Computed values

We ran DFT-PBEsol on AgNiSn₈ (space group C222) and found that its volume per atom is 24 Å³/atom. When AgCuHf (space group I4mm) is calculated with SevenNet-l3i5 (machine-learned potential), the volume per atom is 17 Å³/atom. When Ba2Rh4Ge2AsP (space group Amm2) is calculated with SOGGA, the volume per atom is 20 Å³/atom. Experimentally, GeHfO4 (I41/a) has a volume of 10.34 Å³/atom (diffraction). When GeHfO₄ (space group Cmmm) is calculated with DFT-HSE06, the volume per atom is 11 Å³/atom. We ran DFT (LDA) on BaCaOSe (space group P63mc) and found that its volume per atom is 26 Å³/atom. We ran DFT-r2SCAN on Heusler AlTiZr₂ (remark: doubtful) and found that its volume per atom is 20 Å³/atom. We ran DFT-r2SCAN on GaMnV (space group I4mm) (-0.75% uniaxial strain along [001]) and found that its volume per atom is 12 Å³/atom. When AlIn₂N₃ (space group P3m1) (at 10 GPa) is calculated with vdW-DF-cx, the volume per atom is 13 Å³/atom. When stannite Cu2ZnGeS4 (space group I-42m) is calculated with SevenNet-l3i5 (machine-learned potential), the volume per atom is 19 Å³/atom. When Al₃P₂Sb (space group Cm) is calculated with DFT-HSE06, the volume per atom is 23 Å³/atom. When AsBa₂PS₆ (space group R3) is calculated with MACE-MPA-0+D3(BJ) (machine-learned potential) (remark: doubtful), the volume per atom is 26 Å³/atom. When Fr6Se2IBr (space group P-6m2) (-1% biaxial strain in the (0001) plane) is calculated with DFT-r2SCAN, the volume per atom is 59 Å³/atom. We ran SevenNet-0 (machine-learned potential) on Ca₂IrO₃ (space group Immm) and found that its volume per atom is 14 Å³/atom. When AlIr₂MnY (space group I-4m2) is calculated with DFT-r2SCAN (remark: not the ground state), the volume per atom is 18 Å³/atom. When O₄WYb (space group Cmmm) is calculated with DFT-HSE06, the volume per atom is 13 Å³/atom. We ran DFT-r2SCAN on CdCu₂S₂Se₂Sn (space group Fmm2) and found that its volume per atom is 23 Å³/atom. As measured, Al2BaO4 (P6322) has a volume of 14.82 Å³/atom (diffraction). When Al₂BaO₄ (space group C2) is calculated with SevenNet-0 (machine-learned potential), the volume per atom is 15 Å³/atom. When PdNiGe (space group P4/nmm) (+0.5% uniaxial strain along [001]) is calculated with DFT-PBEsol, the volume per atom is 13 Å³/atom. When Hf₂NTi (space group P6₃/mmc) is calculated with HSE12s, the volume per atom is 16 Å³/atom. We ran DFT-HSE06 on Mo₃Ta₂ (space group R-3m) and found that its volume per atom is 16 Å³/atom. When HgMgS₂ (space group Pmn2₁) is calculated with r2SCAN+SOC, the volume per atom is 24 Å³/atom. When HgSe (F-43m) is measured, the volume is 28.15 Å³/atom (diffraction). We ran PET-OMAD-S (machine-learned potential) on zinc-blende HgSe and found that its volume per atom is 29 Å³/atom. When HfMnAu4 (space group P4/mmm) (at 16 GPa) is calculated with MACE-MPA-0 (machine-learned potential), the volume per atom is 16 Å³/atom. As measured, unstrained GdO3Sc (Pnma) has a volume of 12.47 Å³/atom (diffraction). We ran DFT-HSE06 on GdO₃Sc (space group Pnma) (-3% uniaxial strain along [001]) and found that its volume per atom is 12 Å³/atom.